{"formula": "TiIr2", "sg": "Pnma", "xc": "LDA", "N(E) within ~0.4 eV of E_F [states/eV per atom]": 0.651}
{"formula": "Au1 Pd4", "sg": "No. 71", "case": "neutral vacant palladium site (next to 1 Au and 11 Pd), periodic cell with 35 atoms", "xc": "r²SCAN", "mean radial displacement of the defect's first coordination shell (positive outward) [Å]": -0.048, "largest displacement of a host atom [Å]": 0.087}
{"formula": "As1 Cd1 Cs1", "case": "(100) surface slab, ≈9-Å-thick layer with the outermost As substituted by Sb, indices in the ordered crystal's lattice basis", "xc": "HISS", "electron affinity (EA) [eV]": 2.27}
{"formula": "Hf2 Nb1 S8 Zr1", "sg": "No. 156", "case": "bromine incorporated on the sulfur sublattice (site 1 of 8), 1 of 32 replaced", "xc": "r²SCAN+D3(BJ)", "a-axis length [Å]": 3.577, "c [Å]": 23.55, "average bond length at the dopant site (3 nearest neighbors) [Å]": 2.756, "per-atom volume change ΔV/V_0 [%]": 0.311}
{"formula": "Al2 S3(100) surface", "sg": "No. 12", "case": "14.9 Å thick film", "xc": "r²SCAN", "surface energy [J m⁻²]": 0.23}
{"formula": "famatinite-type InGa3N4(100) surface", "case": "4.6 Å thick film", "xc": "r²SCAN", "surface energy [J m⁻²]": 2.32}
{"formula": "Co4AgAl5", "sg": "P4/mmm", "xc": "PBEsol", "formation energy [eV/atom]": -0.51}
{"formula": "L12 TaCo3", "xc": "PBEsol", "a-axis length [Å]": 3.589, "lab value": "a = 3.647 Å (295 K)"}